Computed values

Task: estimate the PET-MAD-S 1.6+D3(BJ) (machine-learned potential) result for a 2D sheet of BiSbSTe2 (space group R3m, rhombohedral) (2-layer slab).
Answer: cleavage energy Ecl 0.41 J m⁻²

Q: What does MACE-MPA-0 (machine-learned potential) give for Y3C2I (11-20) (space group P-3m1, trigonal) (slab thickness = 7.5 Å)?
A: The surface formation energy is 1.11 J m⁻².

Q: What does DFT (PBEsol) give for a (11-20) slab of magnesium telluride (~9 Å thick, outermost Te replaced by S)?
A: The electron affinity is 3.37 eV.

Task: estimate the PBEsol+U result for Rb2MnHgF6 (space group Fm-3m, cubic).
Answer: magnetic moment 0.50 μB/atom

Experimentally, HAlO2 (Cmc21) has a formation enthalpy of -995.3 kJ/mol (powder, high-temperature oxide-melt calorimetry).
Q: What does MACE-MPA-0+D3(BJ) (machine-learned potential) give for HAlO2 (space group Cmc21)?
A: The ΔEf is -2.53 eV atom⁻¹.

Q: What does DFT (LDA) give for a neutral Mo vacancy in TiMoN2 (space group P-3m1) (36-atom cell)?
A: The DOS near EF (about ±0.4 eV) is 0.406 states/eV per atom.

Task: estimate the PBEsol+D3(BJ) result for Ga2AlSb3 (11-20) (space group P3m1, trigonal) (slab thickness = 4.3 Å).
Answer: electron affinity 3.58 eV

Task: estimate the SevenNet-0 (machine-learned potential) result for 3R-calcium disilicide (10-11) (slab thickness = 12.9 Å).
Answer: surface formation energy 0.71 J m⁻²

Task: estimate the optB86b-vdW result for thallium indium disulfide (space group I222, orthorhombic) (remark: doubtful: the gap is so narrow that the bands may be inverted).
Answer: average electron effective mass 0.34 m_e

Experiment gives the (10-10) surface of ZnO (P63mc) an electron affinity of 4.6 eV ((10-10) face).
Q: What does HSE06@PBE give for the (10-10) surface plane of zincite (zinc(II) oxide) (slab thickness = 8.4 Å)?
A: The electron affinity is 4.57 eV.

Experimentally, Ge3N4 (rhombohedral, R-3) has a density of 5.25 g/cm³ (pycnometry).
Task: estimate the DFT (PBEsol) result for germanium(IV) nitride (space group I-43d, cubic).
Answer: calculated density 5.755 g cm⁻³, average nearest-neighbour interatomic distance 1.849 Å, a 6.812 Å and mean Ge–neighbor distance (4 nearest neighbors) 1.849 Å

Q: What does DFT (PBE) give for Ta2W3 (space group Fmmm, orthorhombic) (remark: doubtful: it includes the strain energy of another functional's geometry)?
A: The ΔEf is -0.03 eV atom⁻¹.